Computed values

ScHf2Al9 (P4/mmm)
functional: DFT-PBEsol
near-Fermi-level density of states (DOS, window half-width ≈ 0.4 eV): 0.370 states/eV per atom

MoZrPdSe6 (No. 8), neutral V(Se) (site 5 of 6), calculated in a cell of 27 atoms
functional: DFT (LDA)
near-Fermi-level density of states (DOS, window half-width ≈ 0.4 eV): 0.359 states/eV per atom

Ni2Y7Te2 (No. 44)
functional: DFT (r2SCAN)
near-Fermi-level density of states (DOS, window half-width ≈ 0.4 eV): 0.829 states/eV per atom

Ti3Sr4O10 (No. 139)
functional: AM05
calculated maximum gap around the Fermi energy: 1.790 eV
calculated E_LUMO − E_HOMO: 1.790 eV
experimental value: Ti3Sr4O10 (I4/mmm): band gap = 3.39 eV (film, 49.3 nm, in the basal plane, ellipsometry and reflectivity)

TaMgN2 (No. 141), C(N), 1 out of 16
functional: MACE-MPA-0 (machine-learned potential)
energy of substitution: 1.77 eV

Hf3GaN2 (P63/mmc), C substituting for N, 1 in 16
functional: DFT-PBEsol
energy of substitution: 1.54 eV

SnAg2STe2 (No. 36), (100)-oriented surface, 19.9 Å slab
functional: hybrid DFT (HSE06)
valence band maximum below the vacuum level: 5.41 eV

BiSn3Ag4Ba2 (No. 115), neutral Bi(Ag) (site 2 of 3), pure-element reservoirs, 30-atom supercell
functional: PET-OMAD-S (machine-learned potential)
formation energy E_f: 0.10 eV